PW91 predicts that YPb₃ [Pm3̄m, no. 221] has a ν_H of 0.413, a speed of sound (longitudinal, polycrystalline) of 2.487 km/s, an isotropic aggregate V_S of 0.958 km/s and a Debye temperature derived from elastic moduli of 105.2 K.
GGA-PBE predicts that Ni₃RhAl₄ [Im3̄m, no. 229] has a ν_H of 0.344.
GGA-PBEsol predicts that diamond cubic elemental silicon has a ν_H of 0.231, a H_V (empirical estimate) of 9.299 GPa, a speed of sound (longitudinal, polycrystalline) of 8.695 km/s, an isotropic aggregate V_S of 5.144 km/s and a Debye temperature derived from elastic moduli of 624.6 K. In experiments on it, the Poisson's ratio is 0.28 (298 K), the Vickers hardness is 12 GPa, the longitudinal speed of sound is 8.99 km/s (single crystal), the transverse speed of sound is 5.34 km/s and the Debye temperature is 645 K (single crystal, 280 K).
GGA-PBE predicts that cubic diamond (carbon) has a ν_H of 0.071, a H_V (empirical estimate) of 77.30 GPa, a speed of sound (longitudinal, polycrystalline) of 17.94 km/s, an isotropic aggregate V_S of 12.19 km/s and a Debye temperature derived from elastic moduli of 2204 K. In the lab, it shows a Poisson's ratio of 0.07 (diamond, CVD), a Vickers hardness of 10000 kgf/mm², or 98.067 GPa (diamond, CVD diamond), a longitudinal speed of sound of 18000 m/s (diamond), a transverse speed of sound of 12.31 km/s (cubic, 298 K, quasi-isotropic) and a Debye temperature of 2200 K (diamond, approximate value).
DFT-LDA predicts that rock-salt PbTe [Fm-3m] has a ν_H of 0.236, a speed of sound (longitudinal, polycrystalline) of 3.233 km/s, an isotropic aggregate V_S of 1.901 km/s and a Debye temperature derived from elastic moduli of 197.4 K. In experiments on it, the Poisson's ratio is 0.27 (cubic, 293 K, polycrystal average from single-crystal data), the longitudinal speed of sound is 2910 m/s (rock-salt, ultrasonic), the transverse speed of sound is 1.61 km/s (rock-salt, ultrasonic) and the Debye temperature is 135.2 K (rocksalt, overall value, powder X-ray diffraction).
DFT-LDA predicts that zinc blende gallium bismide has a ν_H of 0.274, a speed of sound (longitudinal, polycrystalline) of 3.233 km/s, an isotropic aggregate V_S of 1.804 km/s and a Debye temperature derived from elastic moduli of 191.2 K.
GGA-PBE gives cubic perovskite lead metastannate a ν_H of 0.269, a speed of sound (longitudinal, polycrystalline) of 5.338 km/s, an isotropic aggregate V_S of 3.003 km/s and a Debye temperature derived from elastic moduli of 412.2 K.
GGA-PBEsol predicts that LiAgTe [F4̄3m, no. 216] has a ν_H of 0.344, a speed of sound (longitudinal, polycrystalline) of 3.371 km/s, an isotropic aggregate V_S of 1.642 km/s and a Debye temperature derived from elastic moduli of 193.4 K.
GGA-PBEsol gives alpha-caesium lead iodide a ν_H of 0.312, a speed of sound (longitudinal, polycrystalline) of 2.366 km/s, an isotropic aggregate V_S of 1.236 km/s and a Debye temperature derived from elastic moduli of 112.5 K.
GGA-PBEsol gives Cu₂InGaO₄ [P3̄m1, no. 164] (at the lattice parameters of Cu₂InAlO₄) a ν_H of 0.386, a speed of sound (longitudinal, polycrystalline) of 5.970 km/s, an isotropic aggregate V_S of 2.569 km/s and a Debye temperature derived from elastic moduli of 380.8 K.
GGA-PBEsol predicts that cubic strontium zirconium oxide has a ν_H of 0.254, a speed of sound (longitudinal, polycrystalline) of 7.528 km/s, an isotropic aggregate V_S of 4.321 km/s and a Debye temperature derived from elastic moduli of 591.1 K. Measurements on SrZrO3 (Pnma) find a Poisson's ratio of 0.25.
r²SCAN predicts that 3C-gallium monophosphide has a ν_H of 0.243, a H_V (empirical estimate) of 8.459 GPa, a speed of sound (longitudinal, polycrystalline) of 6.372 km/s, an isotropic aggregate V_S of 3.711 km/s and a Debye temperature derived from elastic moduli of 447.4 K. In experiments on GaP (F-43m), the Poisson's ratio is 0.244 (isotropic average of measured elastic constants), the Knoop hardness is 9 GPa, the longitudinal speed of sound is 6.32 km/s (298 K), the transverse speed of sound is 3.75 km/s and the Debye temperature is 444 K (from the low-temperature elastic constants, on a single crystal).
GGA-PBEsol predicts that Rb₂SbNbO₆ [Fm3̄m, no. 225] has a ν_H of 0.214, a speed of sound (longitudinal, polycrystalline) of 7.405 km/s, an isotropic aggregate V_S of 4.466 km/s and a Debye temperature derived from elastic moduli of 625.0 K.
GGA-PBE predicts that RbKMg₂F₆ [Fm3̄m, no. 225] has a ν_H of 0.236, a speed of sound (longitudinal, polycrystalline) of 5.915 km/s, an isotropic aggregate V_S of 3.478 km/s and a Debye temperature derived from elastic moduli of 479.6 K.
GGA-PBEsol gives B3 aluminium antimonide a ν_H of 0.273, a H_V (empirical estimate) of 4.339 GPa, a speed of sound (longitudinal, polycrystalline) of 4.679 km/s, an isotropic aggregate V_S of 2.613 km/s and a Debye temperature derived from elastic moduli of 280.8 K. When AlSb (F-43m) is measured, the Poisson's ratio is 0.33 (zincblende), the Knoop hardness is 4 GPa, the longitudinal speed of sound is 4.91 km/s, the transverse speed of sound is 2.84 km/s and the Debye temperature is 292 K (zincblende, 300 K).
GGA-PBEsol gives Sr₄Te₃Se [Pm3̄m, no. 221] (at the lattice parameters of Ca₄Te₃Se) a ν_H of 0.305, a speed of sound (longitudinal, polycrystalline) of 4.375 km/s, an isotropic aggregate V_S of 2.316 km/s and a Debye temperature derived from elastic moduli of 248.4 K.
DFT-LDA predicts that La₃Pb [Pm3̄m, no. 221] has a ν_H of 0.287, a speed of sound (longitudinal, polycrystalline) of 3.096 km/s, an isotropic aggregate V_S of 1.691 km/s and a Debye temperature derived from elastic moduli of 179.0 K.
DFT-LDA predicts that half-Heusler ScNiBi [F-43m] has a ν_H of 0.268, a speed of sound (longitudinal, polycrystalline) of 4.590 km/s, an isotropic aggregate V_S of 2.585 km/s and a Debye temperature derived from elastic moduli of 320.7 K.
GGA-PBE gives FeCo [Pm3̄m, no. 221] (at the lattice parameters of TiCo) a ν_H of 0.226, a speed of sound (longitudinal, polycrystalline) of 4.891 km/s, an isotropic aggregate V_S of 2.910 km/s and a Debye temperature derived from elastic moduli of 405.4 K.
r²SCAN predicts that TlBiO₃ [Pm3̄m, no. 221] has a ν_H of 0.273, a speed of sound (longitudinal, polycrystalline) of 4.543 km/s, an isotropic aggregate V_S of 2.538 km/s and a Debye temperature derived from elastic moduli of 337.8 K.
GGA-PBE predicts that CdAl2O4 [Fd-3m] (on the lattice of ZnAl2O4) has a ν_H of 0.399, a speed of sound (longitudinal, polycrystalline) of 7.877 km/s, an isotropic aggregate V_S of 3.229 km/s and a Debye temperature derived from elastic moduli of 509.0 K.
GGA-PBEsol predicts that silver monobromide [Fm3̄m, no. 225] (at the lattice parameters of AgCl) has a ν_H of 0.438. When unstrained AgBr (NaCl type, Fm-3m) is measured, the Poisson's ratio is 0.397 (polycrystal, Voigt average from single-crystal elastic constants).
GGA-PBE predicts that C15 CaNi₂ has a ν_H of 0.298, a speed of sound (longitudinal, polycrystalline) of 5.138 km/s, an isotropic aggregate V_S of 2.754 km/s and a Debye temperature derived from elastic moduli of 366.7 K.
GGA-PBE predicts that rock salt titanium(IV) carbide [Fm3̄m, no. 225] (at the lattice parameters of TiN) has a ν_H of 0.232, a speed of sound (longitudinal, polycrystalline) of 10.68 km/s, an isotropic aggregate V_S of 6.307 km/s and a Debye temperature derived from elastic moduli of 979.6 K. As measured, unstrained TiC (Fm-3m) has a longitudinal speed of sound of 10.03 km/s (298 K), a transverse speed of sound of 6.1 km/s (ceramic, 96% dense, pulse-echo ultrasonic) and a Debye temperature of 923 K. As measured, unstrained TiC (face centered cubic, Fm-3m) has a Poisson's ratio of 0.19.